DFT results

## C6H6IP [P2_1/m, monoclinic]
optB88-vdW results
me*: 1.22 mₑ

## Pt4TiZr2Si4 [Immm, orthorhombic], uniaxially strained by +1.2% along [010]
r²SCAN results
cell volume per atom: 16 Å³/atom

## Pb2NbTiAs2 [P4mm, tetragonal]
PBEsol results
average DOS within approximately ±0.2 eV of the Fermi level: 0.442 states/eV per atom

## Ru4PtNi [Pm], Pm order
MACE-MPA-0 (machine-learned potential) results
total energy with respect to the Amm2-ordered phase: -17.78 meV atom⁻¹

## Ru3Cu2 [R-3m]
HSE12 results
computed energy gap: 0.0 eV

## Cr2W3Ta3 [Immm, orthorhombic]
MACE-MPA-0 (machine-learned potential) results
GH: 120.6 GPa
VRH-averaged elastic modulus E: 317.8 GPa
Poisson's ratio νH in the Hill approximation: 0.318
longitudinal sound speed in the polycrystalline material: 5.356 km s⁻¹
vt (polycrystal): 2.768 km s⁻¹
elastic-constant Debye temperature TD: 367.6 K

## Cu2SrSiS4 [I-42m, tetragonal]
HSE06 results
computed lowest direct band-gap energy E_dir: 2.544 eV
50th-percentile optical transition energy: 7.209 eV
observed: Cu2SrSiS4 (P31): smallest direct gap 3.4 eV (powder, diffuse reflectance)

## In3GaAl2N6 [Pm], Pm order with 50% unlike pairs
r²SCAN results
cell volume per atom: 13 Å³/atom